Calculated properties

TiGeO4 (Cmmm), (010) surface, 6.5 Å film by BLYP -> EA 5.74 eV
orthorhombic GeS (Pnma), sheet, 2 layers by DFT-LDA -> calculated minimum direct energy gap 1.371 eV; vs lab value: bulk GeS (Pnma): smallest direct gap 1.7 eV (single crystal, 20 K, photoreflectance)
rhombohedral NbKO$_3$ (No. 160), titanium incorporated on the niobium sublattice ($\mathrm{Ti_{Nb}}$), 1 out of 7 by r2SCAN meta-GGA -> calculated largest gap near E$_F$ 2.471 eV, calculated HOMO-LUMO energy gap ΔE$_{HL}$ 0.000 eV
BaSi$_2$ (No. 191) by PBE+D3(BJ) -> density of states within about 0.2 eV of the Fermi energy 0.514 states/eV per atom
LiBSe$_2$ (No. 156), (11$\bar{2}$0) facet, 5.3-Å-thick slab by HSE06@PBE -> calculated minimum direct energy gap 2.227 eV
SnGe$_2$W$_3$O$_{15}$ (No. 8) by SevenNet-l3i5 (machine-learned potential) -> polycrystalline shear modulus in the Voigt-Reuss-Hill approximation 65.43 GPa, E$_{VRH}$ 171.4 GPa, highest Γ-point phonon frequency of the simulation cell 971.1 1/cm, ν (Hill average) 0.310, v$_L$ (polycrystal) 5.928 km/s, transverse wave speed c$_T$ in a polycrystalline solid 3.111 km/s
BiSb$_5$Se$_2$Te$_7$ (No. 8), atomically thin sheet, 1 monolayer by r2SCAN+rVV10 -> CBM effective mass 0.13 m₀
Co$_2$P (No. 139), neutral phosphorus vacancy defect ($\mathrm{Vac_{P}}$), biaxially strained by +1.5% in the (001) plane, cell of 24 atoms by DFT (PBEsol) -> cell spin magnetic moment 3.322 μB, largest on-site spin moment 0.397 μB
ordered Si$_{0.5}$Ge$_{1.5}$N$_2$O (No. 1) by DFT (PBE) -> volume 13.7 Å³ per atom
rhombohedral WS$_2$, atomically thin sheet, 1 monolayer by DFT (PBE) -> valence band maximum below the vacuum level 5.69 eV; vs lab value: WS2 (R3m): ionisation energy 5.74 eV (film, 1 layer)
TaS$_2$, selenium incorporated on the sulfur sublattice ($\mathrm{Se_{S}}$) in a sheet, 1 out of 24 by DFT (PBE) (remark: doubtful: it includes the strain energy of another functional's geometry) -> energy of substitution 0.37 eV
MoCo2B4 (Immm), (001) surface, 12.4 Å film by r2SCAN meta-GGA -> density of states within about 0.2 eV of the Fermi energy 0.354 states/eV per atom